| formula | symmetry | case | functional | remark | theoretical Eg [eV] | expt. |
|---|---|---|---|---|---|---|
| orthorhombic LiLa2O3H | Immm, orthorhombic | - | DFT (PBEsol) | - | 1.8 | - |
| orthorhombic BaAg2SiO3Se | Cmm2, orthorhombic | -2% biaxial strain in the (100) plane | revPBE0 | - | 2.3 | - |
| orthorhombic GaBiSe4 | Cmmm, orthorhombic | - | HSE06 hybrid DFT | - | 0.0 | - |
| 3R-tantalum diselenide | R3m, rhombohedral | at 4 GPa | HSE06+D3(BJ) | - | 0.0 | TaSe2 (R3m) at ambient pressure: band gap 0 eV (a metal, no gap) |
| Sc4SiS4 | Cc | on the lattice of In4SiS4 | HSE06 hybrid DFT | doubtful: a control may not isolate what it is meant to, or may not be quite as described | 0.9 | - |
| rhombohedral potassium niobate | - | -4.5% biaxial strain in the (11-20) plane, other dimensions held | HSE06 hybrid DFT | - | 3.4 | - |
| LiHfCoGe | F-43m | - | DD-r2SCANH | - | 1.7 | - |
| monoclinic TaNb3As4Se4 | C2, monoclinic | - | r2SCAN meta-GGA | - | 0.0 | - |
| wadsleyite (Mg2SiO4) | Imma | +2.4% biaxial strain in the (001) plane | r2SCAN meta-GGA | - | 5.3 | unstrained Mg2SiO4 (forsterite, Pnma): band gap 8.8 eV (298 K, approximate value) |
| monoclinic Y4SeTe5 | C2/m, monoclinic | on the lattice of Y4STe5 | HISS | doubtful | 0.5 | - |
| tetragonal Li2MgPbS4 | I-4, tetragonal | - | HSE06 hybrid DFT | - | 2.6 | - |
| rhombohedral Pb4SnS5 | R-3m, rhombohedral | +2.25% shear strain between [11-20] and [1-100] | GW (G0W0@r2SCAN) | - | 0.3 | unstrained Pb0.8Sn0.2S (alloy, Pnma): band gap 1.22 eV (295 K, diffuse reflectance) |